LaAu2Zn2B (P4/mmm, no. 123)
functional: DFT (PBEsol)
remark: without LO-TO splitting
highest-frequency Γ mode without LO–TO splitting: 400 cm⁻¹

Ba2CaH6 (P-3m1, no. 164)
functional: DFT (PBEsol)
remark: without LO-TO splitting
highest-frequency Γ mode without LO–TO splitting: 1168 cm⁻¹

La2RhGa (Amm2)
functional: DFT (PBEsol)
remark: without LO-TO splitting
highest-frequency Γ mode without LO–TO splitting: 168 cm⁻¹

Ti6NbMoGe4 (C2/m, no. 12)
functional: r2SCAN meta-GGA
remark: without LO-TO splitting
highest-frequency Γ mode without LO–TO splitting: 318 cm⁻¹

cubic titanium disulfide (Fd-3m, no. 227)
functional: GFN1-xTB (tight binding)
remark: without LO-TO splitting
highest-frequency Γ mode without LO–TO splitting: 334 cm⁻¹

indium(III) oxide (R-3, no. 148), +1.5% [11-20]/[1-100] shear strain
functional: DFT (PBEsol)
remark: without LO-TO splitting
highest-frequency Γ mode without LO–TO splitting: 588 cm⁻¹
experimental value: unstrained In2O3 (cubic bixbyite, Ia-3): highest zone-centre phonon 636.2 cm⁻¹ (single crystal, 10 K, Raman spectroscopy)

Sr2Ir2AlSi (P4mm, no. 99), (001) biaxial strain, ε = -4.5%
functional: HSE12
remark: without LO-TO splitting
highest-frequency Γ mode without LO–TO splitting: 411 cm⁻¹

ZrPt6Al (P4/mmm, no. 123)
functional: EAM (force field)
remark: without LO-TO splitting
highest-frequency Γ mode without LO–TO splitting: 258 cm⁻¹

BeCdZn2S4 (R3m), +1.5% biaxial strain in the (0001) plane
functional: r2SCAN meta-GGA
remark: without LO-TO splitting
highest-frequency Γ mode without LO–TO splitting: 601 cm⁻¹

ScNi4Au (F-43m, no. 216), uniaxial ε_[111] = +3.6%, ε_⊥ = 0
functional: r2SCAN meta-GGA
remark: without LO-TO splitting
highest-frequency Γ mode without LO–TO splitting: 337 cm⁻¹

Ca2Pd2Si (Immm, no. 71)
functional: DFT (PBEsol)
remark: without LO-TO splitting
highest-frequency Γ mode without LO–TO splitting: 331 cm⁻¹

In3GaP3Sb (R3m, no. 160)
functional: MACE-MPA-0 (machine-learned potential)
remark: without LO-TO splitting
highest-frequency Γ mode without LO–TO splitting: 333 cm⁻¹